## YP₅ [P2₁/m, monoclinic], -0.8% uniaxial strain along [010]
hybrid DFT (HSE06) results
largest Y–ligand distance in the first coordination shell: 3.033 Å
average transverse strain: 0.198 %

## LaLuNb₂O₈ [Cm, monoclinic], -2% biaxial strain in the (001) plane
HISS results
calculated VBM–CBM gap: 5.26 eV

## NbCdCl4 [C2/m]
rVV10 results
remark: without LO-TO splitting
highest Γ-point phonon frequency: 329 1/cm

## Ti₂Ge₂O₇ [C2/m, monoclinic]
MACE-MPA-0 (machine-learned potential) results
remark: doubtful: it relaxed to a cell whose proportions differ from the given one's by over 8%
isotropic shear modulus μ (Hill approximation): 40.46 GPa
Young's modulus (Voigt–Reuss–Hill average): 111.2 GPa
Poisson's ratio (Hill): 0.374
polycrystalline P-wave velocity: 6.780 km s⁻¹
polycrystalline transverse sound velocity: 3.043 km s⁻¹
elastic Debye temperature θ_D: 443.9 K

## GeBi4Te7 [P-3m1], -3% biaxial strain in the (0001) plane
GFN1-xTB (tight binding) results
remark: without LO-TO splitting
highest Γ-point phonon frequency: 203 1/cm

## TaFeIr2 [I-4m2], on the lattice of CrFeIr2
PBEsol+DMFT results
largest local d moment surviving at long times in the paramagnet: 0.830 μB
largest unscreened (instantaneous) d-shell local moment: 1.987 μB
quasiparticle mass enhancement 1/Z: 1.615

## InAlO3 [R-3]
PET-OMat-S (machine-learned potential) results
isotropic shear modulus μ (Hill approximation): 90.64 GPa
Young's modulus (Voigt–Reuss–Hill average): 233.3 GPa
C11: 334.8 GPa
C12: 140.3 GPa
C13: 98.68 GPa
C33: 306.8 GPa

## LaS₂ [C2/m, monoclinic], on the lattice of LaSe2
HSE06+BSE results
remark: doubtful
binding energy E_b of the lowest-energy direct exciton: 0.518 eV
lowest optically allowed excitonic transition energy: 2.695 eV
index of refraction n at a wavelength of 589 nm accounting for electron-hole attraction: 2.714

## ZnGeN₂ [R3̄m, rhombohedral], +2% biaxial strain in the (10-10) plane
hybrid DFT (HSE06) results
calculated VBM–CBM gap: 1.73 eV
measured: unstrained ZnGeN2 (beta-NaFeO2-type orthorhombic, Pna21): band gap 3.4 eV (powder, UV-vis diffuse reflectance)

## LiYSSe [R3m, rhombohedral]
hybrid DFT (HSE06) results
calculated minimum direct band gap: 3.781 eV

## VCu₂ [Cmcm, orthorhombic]
DFT (r2SCAN) results
calculated VBM–CBM gap: 0.00 eV

## W₂TiMoSi₄ [Pm, monoclinic]
DFT-PBEsol results
intrinsic resistivity at 300 K: 68.3 μΩ cm

## RbKMg₂Sb₂ [P4mm, tetragonal]
DFT (r2SCAN) results
m_e*: 0.29 mₑ

## pyrite-type SiN₂, +2% uniaxial strain along [111]
DFT-PBEsol results
lowest optical-branch frequency at the BZ center (negative for an imaginary mode): 396.9 1/cm
relative permittivity ε_r (electronic contribution, averaged over directions): 5.642
polarization-averaged long-wavelength refractive index: 2.375
optical birefringence (extraordinary minus ordinary): 0.030

## Sc2AlN3 [C2/m], +1.5% shear strain between [010] and [100]
DFT (r2SCAN) results
remark: without LO-TO splitting
highest Γ-point phonon frequency: 765 1/cm

## TaWSe₃S [Pm, monoclinic], +0.75% biaxial strain in the (001) plane
HSE06+D3(BJ) results
average DOS within approximately ±0.2 eV of the Fermi level: 0.319 states/eV per atom
strain energy per atom: 1.595 meV atom⁻¹
half-trace of the in-plane stress tensor (compression negative): 1.906 GPa

## alpha-cristobalite SiO₂ [P4₁2₁2, tetragonal]
DFT (r2SCAN) results
relative permittivity ε_r (electronic contribution, averaged over directions): 2.200
polarization-averaged long-wavelength refractive index: 1.483
optical birefringence (extraordinary minus ordinary): -0.003
measured: electronic permittivity 2.2 (along c), refractive index 1.49 (cristobalite, at 589 nm, average index), size of the birefringence 0.003 (α-cristobalite, at 589 nm, approximate value)

## C₂MgN₂S₂ [P2₁/c, monoclinic]
r2SCAN+D3(BJ) results
reciprocal of the direction-averaged inverse hole effective mass: 2.216 mₑ

## LiCu3 [R-3m]
DFT (r2SCAN) results
average DOS within approximately ±0.4 eV of the Fermi level: 0.275 states/eV per atom
maximum phonon frequency at Γ (simulation cell): 434.9 1/cm

## BaSrMg₂SeS₃ [Pmm2, orthorhombic]
optB88-vdW results
reciprocal of the direction-averaged inverse hole effective mass: 0.583 mₑ
energy of mixing ΔE_mix (reference states: Ba₂Mg₂SeS₃ and Sr₂Mg₂SeS₃, both in space group Pmm2): 11.36 meV atom⁻¹

## Ga₂S₂Te [I4₁md, tetragonal]
DFT (r2SCAN) results
remark: doubtful
phonon thermal conductivity along the c-axis at room temperature: 4.617 W m⁻¹ K⁻¹

## Pt₉Al₂Sn [P3̄m1, trigonal]
DFT (r2SCAN) results
remark: without LO-TO splitting
highest Γ-point phonon frequency: 235 1/cm

## NiNb [P21/m]
DFT-PBEsol results
polycrystalline transverse sound velocity: 2.776 km s⁻¹
elastic Debye temperature θ_D: 387.0 K

## TiW₄ [R3̄m, rhombohedral]
EAM (force field) results
atomic volume: 16.3 Å3/atom